Simulation summary

According to PBE, PZT 50/50 (Pb<sub>2</sub>ZrTiO<sub>6</sub>) (P4mm) has a cell parameter a of 5.672 Å, a lattice parameter c of 4.433 Å, a D<sub>calc</sub> of 7.560 g/cm3 and an average nearest-neighbour interatomic distance of 2.047 Å.
At the r2SCAN level, PtPdSi (I-4m2) (on the lattice of PtNiSi) shows a density of states within about 0.2 eV of the Fermi energy of 0.379 states/eV per atom and an average v<sub>F</sub> of 7.322 10⁵ m/s.
At the non-SCC DFTB (tight binding) level, wurtzite boron nitride (+0.75% biaxial strain in the (0001) plane) (remark: without LO-TO splitting) shows a top zone-centre optical mode of 951 cm⁻¹. Experiment gives unstrained BN (hexagonal, P63/mmc) a highest zone-centre phonon of 1370 cm⁻¹ (Lorentz oscillator parameters from literature infrared data).
At the optB88-vdW level, GaAl<sub>2</sub>BN<sub>4</sub> (P3m1) (at 3 GPa) shows a calculated smallest direct gap of 3.597 eV.
According to GW (G₀W₀@PBE), cubic perovskite LAO (+1.6% uniaxial strain along [111]) has a calculated energy gap of 4.7 eV. When unstrained LaAlO3 (R-3c) is measured, the band gap is 5.6 eV (single crystal, optical measurement).
According to LDA, NbTiO<sub>4</sub> (P4/mmm) has a magnetic moment per atom of 0.2 μ_B/atom.
According to PET-OMAD-S+D3(BJ) (machine-learned potential), Cs<sub>2</sub>TeCl<sub>3</sub>Br<sub>3</sub> (R3m) has a volume of 31 A^3/atom.
At the PBE level, TiNbNi<sub>4</sub>Al<sub>2</sub> (P4/mmm) shows a volume of 13 A^3/atom.
According to r2SCAN+rVV10, brucite-type H<sub>2</sub>CoO<sub>2</sub> has a volume of 8 A^3/atom.
According to PBE+D3, GeSn3O8 (C2/m) has a m<sub>e</sub>* of 0.19 m_0.
At the r2SCAN+rVV10 level, Ga<sub>5</sub>AlN<sub>6</sub> (P3m1) shows a Debye temperature from elastic constants of 668.8 K.
At the r2SCAN+rVV10 level, PbGa<sub>5</sub>P<sub>4</sub> (R3m) (remark: doubtful: it includes the strain energy of another functional's geometry) shows an E<sub>f</sub> of -0.3 eV per atom.